DFT results

When the Nb-Au compound Nb3Au2 (I4/mmm) (+2.4% equibiaxial strain in (001)) is calculated with DFT (LDA), the V/N is 17.5 Å³/atom. Experiment gives unstrained Nb3Au2 (I4/mmm) a volume of 17.34 Å³/atom (diffraction).